Simulation summary

Task: estimate the PET-OMAD-S+D3(BJ) (machine-learned potential) result for NbV₃O₁₀ [Pm].
Answer: isotropic shear modulus μ (Hill approximation) 35.91 GPa, polycrystalline Young's modulus (Hill) 88.91 GPa, maximum phonon frequency at Γ (simulation cell) 1070 cm⁻¹, ΔE_mix vs. P21/m V₂O₅ and P21/m Nb₂O₅ 14.30 meV atom⁻¹ and Voigt-Reuss-Hill Poisson ratio ν_VRH 0.238

Q: What does BEEF-vdW give for Ca₃Pd₂Ag [P4/mmm] (remark: doubtful: it includes the strain energy of another functional's geometry)?
A: The ΔEf is -0.59 eV/atom.

Task: estimate the DFT (r2SCAN) result for the (11-20) surface of KNaTeBr6 [P312] (3.7 Å film).
Answer: work function 6.40 eV

Q: What does r2SCAN+SOC give for the (0 0 1) Zr₂Zn₃ surface [Cmcm] (film 8.4 angstroms in thickness)?
A: The work function is 4.14 eV.

Q: What does hybrid DFT (HSE06) give for Se at the S position (site 4 of 5) in Ge₄Sb₄S₅Te₅ [P1] (on 1 of 10 sublattice sites) (remark: doubtful: it includes the strain energy of another functional's geometry)?
A: The ΔE_sub is -0.18 eV.

Q: What does DFT (r2SCAN) give for Cd at the Zn position in TiZnGa [P6₃/mmc] (16.7% Cd doping)?
A: The cell parameter a is 4.252 Å, the cell parameter along the c axis is 5.934 Å, the mean dopant–neighbour distance over the 3 closest atoms is 2.532 Å and the per-atom volume change ΔV/V0 is 2.764 %.

Task: estimate the DFT-PBEsol result for LuSc₃CS₃ [Amm2].
Answer: density of electronic states g(E) within roughly 0.4 eV on either side of the Fermi level 0.306 states/eV per atom and ΔE_mix vs. Cmmm Sc₄CS₃ and Cmmm Lu₄CS₃ -1.898 meV atom⁻¹

Task: estimate the DFT (r2SCAN) result for neutral Pt on the Hf site in Hf₃Pt₂NiAl₃ [P31m] (supercell size: 27 atoms, reference: pure elements).
Answer: energy of formation 1.15 eV

Task: estimate the r2SCAN+D4 result for Cu3PSe4 [Pmn21].
Answer: computed largest spacing between adjacent energy levels near the Fermi level 0.386 eV and computed energy of the lowest unoccupied state relative to the highest occupied state 0.386 eV
Measurements on Cu3PSe4 (Pmn21) find a band gap of 1.35 eV (optical band gap).

Task: estimate the hybrid DFT (HSE06) result for Sr₂Cu₂Zn [Immm] (remark: doubtful: it includes the strain energy of another functional's geometry).
Answer: ΔEf -0.09 eV/atom

Q: What does DFT (r2SCAN) give for the (1 1 0) TiRuPtAl surface [P4mm] (film 11.1 angstroms in thickness)?
A: The avg. NN distance rNN is 2.557 Å, the distance between the top and bottom atomic planes of the slab is 9.030 Å and the minimum interatomic distance is 2.394 Å.

Task: estimate the hybrid DFT (HSE06) result for the (112̄0) Ru₅Ni₃ surface [P3m1] (film 4.0 angstroms in thickness) (remark: doubtful: it includes the strain energy of another functional's geometry).
Answer: surface energy σ 2.46 J/m2